Calculated properties

According to Boltzmann equation in r²SCAN, ScSe2 [C2/m] has an off-diagonal share of the lattice thermal conductivity at 300 K from r2SCAN Boltzmann transport of 2.00 %, a κ_L anisotropy (max/min) at 300 K from the r²SCAN phonon BTE of 2.73, a lattice thermal conductivity along the least conductive direction at 300 K (BTE, r2SCAN) of 2.80 W m-1 K-1, a mean relative phonon linewidth at 300 K (BTE, r2SCAN) of 1.50 % and an average lattice thermal conductivity at 300 K from the Boltzmann transport equation with r2SCAN of 5.76 W m-1 K-1.

At the Boltzmann equation in r²SCAN level, NdLiO2 [P2_1/c] shows an off-diagonal share of the lattice thermal conductivity at 300 K from r2SCAN Boltzmann transport of 21.00 %, a κ_L anisotropy (max/min) at 300 K from the r²SCAN phonon BTE of 1.40, a lattice thermal conductivity along the least conductive direction at 300 K (BTE, r2SCAN) of 2.46 W m-1 K-1, a mean relative phonon linewidth at 300 K (BTE, r2SCAN) of 6.80 % and a Tr(κ_L)/3 (r2SCAN, T = 300 K) of 2.9 W m-1 K-1.

At the Boltzmann equation in r²SCAN level, Be2ZnS3 [Fdd2] shows an off-diagonal share of the lattice thermal conductivity at 300 K from r2SCAN Boltzmann transport of 1.50 %, a mean relative phonon linewidth at 300 K (BTE, r2SCAN) of 0.58 % and a Tr(κ_L)/3 (r2SCAN, T = 300 K) of 19.8 W m-1 K-1.

According to Boltzmann equation in r²SCAN, C [Fd-3m] has an off-diagonal share of the lattice thermal conductivity at 300 K from r2SCAN Boltzmann transport of 0.00 %, a κ_L anisotropy (max/min) at 300 K from the r²SCAN phonon BTE of 1.00, a lattice thermal conductivity along the least conductive direction at 300 K (BTE, r2SCAN) of 2320.69 W m-1 K-1, a mean relative phonon linewidth at 300 K (BTE, r2SCAN) of 0.00 % and a Tr(κ_L)/3 (r2SCAN, T = 300 K) of 2320.7 W m-1 K-1. When it is measured, the thermal conductivity is 2000 W/(m K) (diamond, type I).

At the Boltzmann equation in r²SCAN level, Ta2Sr3O8 [C2/c] shows an off-diagonal share of the lattice thermal conductivity at 300 K from r2SCAN Boltzmann transport of 10.12 %, a κ_L anisotropy (max/min) at 300 K from the r²SCAN phonon BTE of 1.25, a lattice thermal conductivity along the least conductive direction at 300 K (BTE, r2SCAN) of 3.58 W m-1 K-1, a mean relative phonon linewidth at 300 K (BTE, r2SCAN) of 2.52 % and a Tr(κ_L)/3 (r2SCAN, T = 300 K) of 4 W m-1 K-1.

At the Boltzmann equation in r²SCAN level, Be2TeSe [P-4m2] shows an off-diagonal share of the lattice thermal conductivity at 300 K from r2SCAN Boltzmann transport of 0.00 %, a κ_L anisotropy (max/min) at 300 K from the r²SCAN phonon BTE of 1.30, a lattice thermal conductivity along the least conductive direction at 300 K (BTE, r2SCAN) of 36.98 W m-1 K-1, a mean relative phonon linewidth at 300 K (BTE, r2SCAN) of 0.30 % and a Tr(κ_L)/3 (r2SCAN, T = 300 K) of 44.5 W m-1 K-1.

According to Boltzmann equation in r²SCAN, Cu2GeO3 [Cm] has an off-diagonal share of the lattice thermal conductivity at 300 K from r2SCAN Boltzmann transport of 3.79 %, a r2SCAN anisotropy ratio (max/min) of the lattice thermal conductivity κ_L at 300 K of 1.8, a r2SCAN phonon thermal conductivity κ_ph in the direction of poorest heat conduction at 300 K of 5.91 W m-1 K-1, a mean relative phonon linewidth at 300 K (r2SCAN) of 1.7 % and an average lattice thermal conductivity at 300 K from the Boltzmann transport equation with r2SCAN of 7.52 W m-1 K-1.

According to Boltzmann equation in r²SCAN+rVV10, WSi4As2P4 [P2_1/m] has an off-diagonal share of the lattice thermal conductivity at 300 K from r2SCAN Boltzmann transport of 0.49 % and a mean relative phonon linewidth at 300 K (dispersion-corrected r2SCAN) of 0.5 %.

According to Boltzmann equation in r²SCAN+rVV10, In2SbP [I-42d] has an off-diagonal share of the lattice thermal conductivity at 300 K from r2SCAN Boltzmann transport of 0.90 %, a κ_L anisotropy (max/min) at 300 K from the r²SCAN phonon BTE of 1.06, a lattice thermal conductivity along the least conductive direction at 300 K (BTE, r2SCAN) of 12.81 W m-1 K-1, a mean relative phonon linewidth at 300 K (BTE, r2SCAN) of 0.71 % and an isotropically averaged lattice contribution to the thermal conductivity at 300 K (vdW-corrected r2SCAN) of 13.32 W m-1 K-1.

At the Boltzmann equation in r²SCAN level, rock salt zinc monoxide shows an off-diagonal share of the lattice thermal conductivity at 300 K from r2SCAN Boltzmann transport of 4.02 %, a κ_L anisotropy (max/min) at 300 K from the r²SCAN phonon BTE of 1.00, a r2SCAN phonon thermal conductivity κ_ph in the direction of poorest heat conduction at 300 K of 10.2 W m-1 K-1, a mean relative phonon linewidth at 300 K (BTE, r2SCAN) of 6.25 % and an average lattice thermal conductivity at 300 K from the Boltzmann transport equation with r2SCAN of 10.15 W m-1 K-1. Measurements on ZnO (P63mc) find a thermal conductivity of 60 W/(m K) (300 K).

At the Boltzmann equation in r²SCAN level, SnBaGeSbAs [Pmm2] shows an off-diagonal share of the lattice thermal conductivity at 300 K from r2SCAN Boltzmann transport of 18.53 % and a mean relative phonon linewidth at 300 K (BTE, r2SCAN) of 2.73 %.

At the Boltzmann equation in r²SCAN+rVV10 level, BiAl2Sb [I-42d] shows an off-diagonal share of the lattice thermal conductivity at 300 K from r2SCAN Boltzmann transport of 0.50 %, a κ_L anisotropy (max/min) at 300 K from the r²SCAN phonon BTE of 1.13, a lattice thermal conductivity along the least conductive direction at 300 K (BTE, r2SCAN) of 16.86 W m-1 K-1, a mean relative phonon linewidth at 300 K (BTE, r2SCAN) of 0.27 % and an isotropically averaged lattice contribution to the thermal conductivity at 300 K (vdW-corrected r2SCAN) of 18.3 W m-1 K-1.

According to Boltzmann equation in r²SCAN, FeEu2H6 [Fm-3m] has an off-diagonal share of the lattice thermal conductivity at 300 K from r2SCAN Boltzmann transport of 1.00 %, a κ_L anisotropy (max/min) at 300 K from the r²SCAN phonon BTE of 1.00 and a mean relative phonon linewidth at 300 K (r2SCAN) of 2.3 %.

At the Boltzmann equation in r²SCAN+rVV10 level, Mg6As3P [P4_2/nmc] shows an off-diagonal share of the lattice thermal conductivity at 300 K from r2SCAN Boltzmann transport of 7.78 %, a κ_L anisotropy (max/min) at 300 K from the r²SCAN phonon BTE of 1.05, a lattice thermal conductivity along the least conductive direction at 300 K (BTE, r2SCAN) of 3.47 W m-1 K-1, a mean relative phonon linewidth at 300 K (BTE, r2SCAN) of 1.73 % and an average lattice thermal conductivity at 300 K from the Boltzmann transport equation with r2SCAN of 3.53 W m-1 K-1.

At the Boltzmann equation in r²SCAN level, Cu2CdGeTe2S2 [C2] shows an off-diagonal share of the lattice thermal conductivity at 300 K from r2SCAN Boltzmann transport of 2.06 %, a κ_L anisotropy (max/min) at 300 K from the r²SCAN phonon BTE of 1.13, a lattice thermal conductivity along the least conductive direction at 300 K (BTE, r2SCAN) of 3.46 W m-1 K-1, a mean relative phonon linewidth at 300 K (BTE, r2SCAN) of 2.35 % and a Tr(κ_L)/3 (r2SCAN, T = 300 K) of 3.7 W m-1 K-1.

According to Boltzmann equation in r²SCAN, rhombohedral LaGaO3 [R-3c] has an off-diagonal share of the lattice thermal conductivity at 300 K from r2SCAN Boltzmann transport of 15.54 %, a κ_L anisotropy (max/min) at 300 K from the r²SCAN phonon BTE of 1.29, a r2SCAN phonon thermal conductivity κ_ph in the direction of poorest heat conduction at 300 K of 3.10 W m-1 K-1, a mean relative phonon linewidth at 300 K (BTE, r2SCAN) of 3.73 % and an average lattice thermal conductivity at 300 K from the Boltzmann transport equation with r2SCAN of 3.42 W m-1 K-1.